Calculated properties

Rb2LiAlF6 (space group R-3m); r2SCAN (remark: without LO-TO splitting); top zone-centre optical mode: 652 1/cm
MgTiRuSn (space group F4̄3m); HSE06; calculated bandgap: 1.34 eV
TlGaCr₂O₈ (space group C2/m); HSE06; calculated bandgap: 3.38 eV
Ag2GaTe2Br (space group I-4m2), element: Ag; r²SCAN, harmonic; minimum optical phonon frequency at q = 0 (r2SCAN, imaginary given as negative): 23 1/cm; highest q = 0 phonon frequency from the analytic part of the r2SCAN dynamical matrix: 226 1/cm; lowest wavenumber of the cell-doubling phonons calculated with r2SCAN (negative if imaginary): 15 1/cm; frequency of the most unstable phonon mode from r2SCAN (negative, or 0 if all modes are stable): 0 1/cm; highest phonon frequency calculated with r2SCAN: 230 1/cm; r2SCAN phonon frequency averaged over all modes: 102 1/cm
2H-WSe2 (space group P63/mmc); r2SCAN; clamped-ion permittivity ε_∞ computed with the r2SCAN functional: 11.73
Li₂SrNi₂P₂ (space group R3̄m); r2SCAN (remark: the magnetic order is undecided); net spin moment: 0.06 μB per atom
Pb₃MgNb₂O₉ (space group Cmmm); HSE06; calculated minimum direct energy gap: 3.15 eV; vs observed: Pb3MgNb2O9 (alloy, Pm-3m): band gap = 3.41 eV (spectroscopic ellipsometry)
ZrAl₂ (space group Fd3̄m); r2SCAN; ρ_calc: 4.57 g/cm3; energy relative to competing phases: -52 meV per atom; cohesive energy: 4.90 eV atom⁻¹; total DOS at the Fermi energy: 0.21 per eV per atom; vs observed: ZrAl2 (C14, MgZn2 type Laves phase, P63/mmc): density = 4.56 g/cm³ (calculated from X-ray cell)
AgAsSe₂ (space group R3̄m); PBE; calculated bandgap: 0.00 eV; vs observed: AgAsSe2 (rocksalt (B1), Fm-3m): band gap = 0.9 eV
(HF)2(NOF3) (space group Pm); optB86b-vdW; ρ_calc: 1.97 g/cm3; energy relative to competing phases: -53 meV per atom
Li3Br2Cl (space group P-3m1); r2SCAN; atomic volume: 19.3 Å³/atom
Sc₂B₃H (space group R3̄m); phonons alone in PBEsol, at 300 K; electron MFP at room temperature: 10.9 nm
(H₃O)LiSO₄ (space group P1); r²SCAN, of the electrons alone, at long wavelengths; refractive index n: 1.477; birefringence: 0.038
YBi₂O₄Cl (space group P4/mmm), gap: HSE06, wavelength: 589, thickness: 500; PBE with spin-orbit coupling, by independent particles and with the shift to HSE06's gap, where absorption reaches 1 per μm (remark: by direct transitions alone, 0.49 eV above the indirect gap); threshold energy hν for an absorption coefficient of 1 per μm including the spin-orbit interaction: 2.73 eV
ordered KNa₁.₅Li₀.₅Sb (space group P4̄m2); r²SCAN with spin-orbit coupling; conduction-band-edge spin splitting calculated with r²SCAN: 0.000 meV; spin splitting at the top of the valence band with the r2SCAN meta-GGA: 0.000 meV; r2SCAN valence-band split-off energy: 0.547 eV; coefficient of the k-linear term in the conduction-band-edge spin splitting calculated with r2SCAN: 0.00 eV Å; linear spin-splitting coefficient at the valence band maximum (r2SCAN): 0.00 eV Å
NaCaTi₂VSiO₁₀ (space group P1); r²SCANh; calculated minimum direct energy gap: 4.23 eV; ρ_calc: 3.48 g/cm3